DFT results

FeGa3 (P42/mnm), -1.5% biaxial strain in the (001) plane by DFT (PBE) -> volume per atom 15.9 Å³ per atom; vs experiment: unstrained FeGa3 (P42/mnm): volume = 16.07 Å³/atom (diffraction)
dolomite CaMgC2O6 (R-3) by MACE-MPA-0 (machine-learned potential) -> volume per atom 11.0 Å³ per atom; vs experiment: volume = 10.72 Å³/atom (diffraction)
Al4CdO8Sn (C2/m, monoclinic) by DFT (PBE) -> hole effective mass (harmonic mean over directions) 1.383 m0
α-PbO2-type O2Ti by MACE-MPA-0 (machine-learned potential) (remark: without LO-TO splitting) -> highest Γ-point phonon frequency 792 1/cm; vs experiment: O2Ti (rutile, P42/mnm): highest zone-centre phonon = 826 cm⁻¹ (B2g, highest Raman-active mode)
I3NTl6 (Fm-3m, cubic) by DFT (PBE) -> calculated band gap 0.00 eV
HfO8V3 (P-4m2, tetragonal) by DFT (PBE) -> volume per atom 11.8 Å³ per atom
Si2TiZr (Pmn21, orthorhombic) by DFT (PBE) -> E_f -0.84 eV per atom
ZrS2, sheet by MACE-MPA-0 (machine-learned potential) -> lowest Γ-point phonon frequency excluding acoustic modes (imaginary reported as negative) 169.4 1/cm
SnSi4Ge5 (Cm), +4.5% uniaxial strain along [001], other dimensions held by DFT (PBE) -> uniaxial stress (tension positive) 5.946 GPa
NbSi8Ti3 (Pmm2, orthorhombic) by DFT (PBEsol) -> volume per atom 14.1 Å³ per atom
Br2H2K2Zn (P4/mmm, tetragonal) by PBE+D3(BJ) -> calculated minimum direct energy gap 2.805 eV
Mo2N4TaW (Pmm2, orthorhombic) by PET-MAD-S 1.6 (machine-learned potential) (remark: without LO-TO splitting) -> highest Γ-point phonon frequency 591 1/cm